## Li₂AgCl₃ (space group C2/m, #12)
GGA-PBE results
formation energy per atom: -1.36 eV per atom

## ordered WS₁.₂₅Se₀.₇₅ (space group P3m1, #156), biaxial ε∥ = -1%, (0001) plane
PBE+D3(BJ) results
strain component in the direction normal to (0001): 0.361 %

## ordered Cd₀.₂₅Hg₀.₂₅Zn₀.₅S (space group P1, #1), P1 ordering, 58% unlike pairs
GGA-PBEsol results
hole effective mass (harmonic mean over directions): 0.264 m0
total energy with respect to the Cm configuration with 46% unlike-atom pairs: -14.83 meV atom⁻¹

## HfSSe (space group P3̄m1, #164), P3̄m1 ordering, 38% unlike pairs
r2SCAN+D3(BJ) results
calculated energy band gap: 0.69 eV

## parascandolaite (KMgF₃)
HSE06@PBE results
calculated direct gap Eg,dir: 9.827 eV

## Fe₃P₂O₁₀ (space group C2/m, #12), uniaxial [100] strain of -1%
BLYP results
DOS within ~0.4 eV of EF: 0.316 states/eV per atom
spin polarisation of the electronic states near the Fermi level: -31.35 %
maximum site-projected spin moment: 3.780 μB

## Pb₃HfNb₂O₉ (space group Cmmm, #65), biaxial ε∥ = +1.2%, (001) plane
GGA-PBEsol results
DOS within ~0.4 eV of EF: 0.312 states/eV per atom
mean in-plane stress σ∥ (positive = tensile): 4.374 GPa

## ZB GaAs
GGA-PBEsol results
K0: 68 GPa
observed: bulk modulus 74.8 GPa (zincblende)

## Cs₃AuTe (space group P6₃/mmc, #194)
PBEsol+D3 results
calculated direct gap Eg,dir: 1.993 eV

## BiAlO3 (space group Cm)
GGA-PBEsol results
mean radius of the first coordination shell around the bismuth site: 2.323 Å

## alpha-CsPbI3 (space group Pm-3m)
SevenNet-0+D3(BJ) (machine-learned potential) results
K0: 17 GPa
observed: CsPbI3 (orthorhombic Pnma): bulk modulus 27.7 GPa (298 K, synchrotron XRD)

## CdInGaSe₄ (space group I4̄, #82), biaxial ε∥ = -4.5%, (110) plane
HSE06@PBE results
calculated direct gap Eg,dir: 1.716 eV

## BaSnCO (space group P3m1), at 1 GPa
SevenNet-0 (machine-learned potential) results
V/N: 20.1 Å³/atom

## IrNiSi (space group P6₃/mmc, #194)
PET-OMat-S (machine-learned potential) results
lowest zone-center optical phonon frequency (negative if imaginary): -121.2 cm^-1

## hcp Pd (space group P6₃/mmc, #194)
SevenNet-0 (machine-learned potential) results
V/N: 15.5 Å³/atom
observed: Pd (Fm-3m): volume 14.75 Å³/atom (diffraction)

## Ba₂TiSnO₆ (space group P4/mmm, #123), -3% biaxial strain in (001), no Poisson relaxation
GGA-PBE results
remark: doubtful
strain energy: 31.79 meV atom⁻¹

## ZrPtS₄ (space group P2/m, #10)
rev-vdW-DF2 results
hole effective mass (harmonic mean over directions): 0.569 m0

## ordered Sn₀.₁₂₅Si₀.₃₇₅Ge₀.₅ (space group R3m, #160), biaxial ε∥ = -1.5%, (0001) plane
DFT-LDA results
DOS within ~0.2 eV of EF: 0.078 states/eV per atom
strain energy: 5.219 meV atom⁻¹
mean in-plane stress σ∥ (positive = tensile): -2.468 GPa

## KFeCl₄ (space group P2₁/c, #14), ferromagnetic order
PBE0 results
calculated energy band gap: 4.32 eV

## ordered Al₀.₅In₀.₅N (space group P4/mmm, #123)
PET-MAD-S 1.6 (machine-learned potential) results
V/N: 10.6 Å³/atom

## ordered In₀.₂₅Ga₀.₇₅P (space group Cm, #8), biaxial ε∥ = +1.2%, (100) plane
GGA-PBEsol results
longest P–neighbour distance in the first coordination sphere: 2.534 Å
strain component in the direction normal to (100): -0.578 %

## InVTe₄ (space group P6̄m2, #187)
r²SCAN results
DOS within ~0.2 eV of EF: 0.607 states/eV per atom
spin polarisation of the electronic states near the Fermi level: 13.34 %
maximum site-projected spin moment: 1.884 μB

## ordered Ge₀.₂Si₀.₈C (space group R3m, #160)
rev-vdW-DF2 results
DOS within ~0.2 eV of EF: 0.170 states/eV per atom

## ordered Zr₀.₅Ti₀.₅Cu (space group P4mm, #99)
GGA-PBEsol results
formation energy per atom: -0.08 eV per atom